At the r2SCAN level, Rb$_2$PtC$_2$ [#164] (remark: without LO-TO splitting) shows a highest-frequency Γ mode without LO–TO splitting of 1842 cm-1. In experiments on it, the highest zone-centre phonon is 1833 cm⁻¹ (powder, Raman).

According to r2SCAN, Rb$_8$Ga$_5$H$_{15}$ [#203] (remark: without LO-TO splitting) has a highest-frequency Γ mode without LO–TO splitting of 1671 cm-1.

At the r2SCAN level, LiMg$_4$Ru$_2$H$_{13}$ [#194] (remark: has imaginary modes; without LO-TO splitting) shows a highest-frequency Γ mode without LO–TO splitting of 2020 cm-1.

At the r2SCAN+rVV10 level, Ba$_2$MgAs$_2$ [#72] (remark: without LO-TO splitting) shows a highest-frequency Γ mode without LO–TO splitting of 302 cm-1.

At the r2SCAN level, RuIr$_3$O$_8$ [#71] (remark: without LO-TO splitting) shows a highest-frequency Γ mode without LO–TO splitting of 759 cm-1.

According to r2SCAN, Ti$_2$Pt$_2$GaSb [#122] (remark: without LO-TO splitting) has a highest-frequency Γ mode without LO–TO splitting of 286 cm-1.

According to r2SCAN, Sr$_2$GaAlS$_5$ [#36] (remark: without LO-TO splitting) has a highest-frequency Γ mode without LO–TO splitting of 424 cm-1.

At the r2SCAN+rVV10 level, Sb$_2$SeS$_2$ [#62] (remark: has imaginary modes; without LO-TO splitting) shows a highest-frequency Γ mode without LO–TO splitting of 307 cm-1.

At the r2SCAN level, CsLiSO4 [P21/c] (remark: without LO-TO splitting) shows a highest-frequency Γ mode without LO–TO splitting of 1193 cm-1.

At the r2SCAN level, pyrochlore Dy$_2$Sn$_2$O$_7$ (remark: without LO-TO splitting) shows a highest-frequency Γ mode without LO–TO splitting of 749 cm-1.

At the r2SCAN level, YAlO$_3$ [#74] (remark: without LO-TO splitting) shows a highest-frequency Γ mode without LO–TO splitting of 777 cm-1.

According to r2SCAN+rVV10, CaSb$_2$F$_{12}$ [#2] (remark: without LO-TO splitting) has a highest-frequency Γ mode without LO–TO splitting of 701 cm-1.

According to r2SCAN, K2C2O4 [Pbam] (remark: without LO-TO splitting) has a highest-frequency Γ mode without LO–TO splitting of 1665 cm-1.

At the r2SCAN+U level, Sr$_2$Mn(BO$_3$)$_2$ [#12] (remark: without LO-TO splitting) shows a highest-frequency Γ mode without LO–TO splitting of 1258 cm-1.

At the r2SCAN level, CaMgSi [#62] (remark: without LO-TO splitting) shows a highest-frequency Γ mode without LO–TO splitting of 300 cm-1.

At the r2SCAN+rVV10 level, Cs$_2$NpBr$_6$ [#225] (remark: without LO-TO splitting) shows a highest-frequency Γ mode without LO–TO splitting of 195 cm-1.

According to r2SCAN+rVV10, PbTe2 [Pa-3] (remark: without LO-TO splitting) has a highest-frequency Γ mode without LO–TO splitting of 183 cm-1.

According to r2SCAN, MnGa2Se2S2 [P1] (remark: without LO-TO splitting) has a highest-frequency Γ mode without LO–TO splitting of 342 cm-1.

According to r2SCAN+U, Sr2BiNiO6 [I4/m] (remark: without LO-TO splitting) has a highest-frequency Γ mode without LO–TO splitting of 621 cm-1.

According to r2SCAN, Na$_5$GdMo$_4$O$_{16}$ [#88] (remark: without LO-TO splitting) has a highest-frequency Γ mode without LO–TO splitting of 935 cm-1.

According to r2SCAN, pyrochlore Hg$_2$Sb$_2$O$_7$ (remark: without LO-TO splitting) has a highest-frequency Γ mode without LO–TO splitting of 810 cm-1.

According to r2SCAN, La$_2$N$_2$S [#15] (remark: without LO-TO splitting) has a highest-frequency Γ mode without LO–TO splitting of 1060 cm-1.

At the r2SCAN level, AuO [#14] (remark: without LO-TO splitting) shows a highest-frequency Γ mode without LO–TO splitting of 638 cm-1.

According to r2SCAN, SnGe2O4 [P42/mbc] (remark: without LO-TO splitting) has a highest-frequency Γ mode without LO–TO splitting of 657 cm-1.

At the r2SCAN level, Na2BeF4 [P21/c] (remark: without LO-TO splitting) shows a highest-frequency Γ mode without LO–TO splitting of 917 cm-1.

According to r2SCAN, glaserite-type K$_3$Na(SeO$_4$)$_2$ (remark: without LO-TO splitting) has a highest-frequency Γ mode without LO–TO splitting of 928 cm-1.

At the r2SCAN level, Ba$_3$SrTa$_2$O$_9$ [#176] (remark: without LO-TO splitting) shows a highest-frequency Γ mode without LO–TO splitting of 817 cm-1.

At the r2SCAN+U level, ilmenite-type ZnMnO$_3$ (remark: without LO-TO splitting) shows a highest-frequency Γ mode without LO–TO splitting of 679 cm-1.

According to r2SCAN+rVV10, β-TcCl$_3$ (remark: without LO-TO splitting) has a highest-frequency Γ mode without LO–TO splitting of 379 cm-1.

At the r2SCAN level, TiNbSbO6 [P-1] (remark: without LO-TO splitting) shows a highest-frequency Γ mode without LO–TO splitting of 882 cm-1.

At the r2SCAN level, CuMg$_2$AlSe$_4$ [#121] (remark: without LO-TO splitting) shows a highest-frequency Γ mode without LO–TO splitting of 349 cm-1.

According to r2SCAN, Sr$_2$GeN$_2$ [#135] (remark: without LO-TO splitting) has a highest-frequency Γ mode without LO–TO splitting of 657 cm-1.